{"compound": "ordered Sn0.25Si0.75O2", "space_group": "No. 10", "system": "ε_biax = +0.8% in the (001) plane", "method": "DFT-PBEsol", "longest center-to-vertex distance in the Si coordination polyhedron [angstrom]": 1.842, "(001) out-of-plane strain [%]": -0.797}
{"compound": "ordered Ge0.5Sn0.25Si0.25O2", "space_group": "No. 71", "method": "PBE0@PBE", "calculated band gap Eg [eV]": 4.57}
{"compound": "SnSrTi2O6", "space_group": "No. 123", "method": "revTPSS", "calculated band gap Eg [eV]": 1.57}
{"compound": "ordered InGa0.5Al0.5O3", "space_group": "No. 8", "system": "uniaxial strain ∥ [010]: -3%, transverse dimensions constant", "method": "MACE-MPA-0+D3(BJ) (machine-learned potential)", "strain energy per atom [meV per atom]": 9.208, "uniaxial tensile stress (negative in compression) [GPa]": -8.725}
{"compound": "SrPbTi2O6", "space_group": "P4mm", "method": "DFT (r2SCAN)", "remark": "doubtful", "average electron effective mass [m_e]": 0.71}
{"compound": "face-centered cubic niobium", "method": "revPBE", "average volume per atom [Å³/atom]": 19.0, "expt.": "Nb (Im-3m): volume 18.56 Å³/atom (diffraction)"}
{"compound": "ordered As2S2Te0.5Se0.5", "space_group": "No. 44", "system": "under uniaxial strain of +1.5% in the [100] direction", "method": "r2SCAN+D3(BJ)", "average volume per atom [Å³/atom]": 28.7}
{"compound": "ordered Cd0.5Zn0.5Cl2", "system": "freestanding sheet", "method": "DFT-PBE", "valence band maximum below the vacuum level [eV]": 7.93}
{"compound": "RuCu3Al8", "space_group": "No. 21", "system": "ε_biax = -1% in the (010) plane", "method": "DFT-PBE", "D(E) averaged from about 0.4 eV below to about 0.4 eV above EF [states/eV per atom]": 0.388}
{"compound": "CuSnO2", "space_group": "No. 129", "method": "DFT-PBE", "E_f [eV/atom]": -0.82}
{"compound": "rock-salt rubidium chloride", "space_group": "No. 225", "method": "PBE0", "calculated Eg^dir [eV]": 6.997, "expt.": "band gap 8.5 eV"}
{"compound": "ordered Sc0.75Al0.25N", "space_group": "No. 166", "method": "DFT-PBE", "remark": "doubtful: the gap is so narrow that the bands may be inverted", "hole conductivity effective mass (directional harmonic mean) [m_e]": 0.414}
{"compound": "Ba4MnTaO8", "space_group": "No. 65", "method": "DFT (r2SCAN)", "largest local magnetic moment (spin contribution) [μ_B]": 3.750}
{"compound": "ordered Ta0.5Nb0.5P", "space_group": "No. 44", "method": "WC", "E_f [eV/atom]": -1.05}
{"compound": "Pd5AlI2", "system": "freestanding sheet, uniaxial strain of -1.5% in the sheet plane, transverse to the shortest primitive vector", "method": "MACE-MPA-0 (machine-learned potential)", "remark": "without LO-TO splitting", "top zone-centre optical mode [cm-1]": 244}
{"compound": "cubic perovskite BaMoO3", "space_group": "Pm-3m", "system": "-1% biaxial strain in the (110) plane", "method": "rev-vdW-DF2", "average volume per atom [Å³/atom]": 13.1}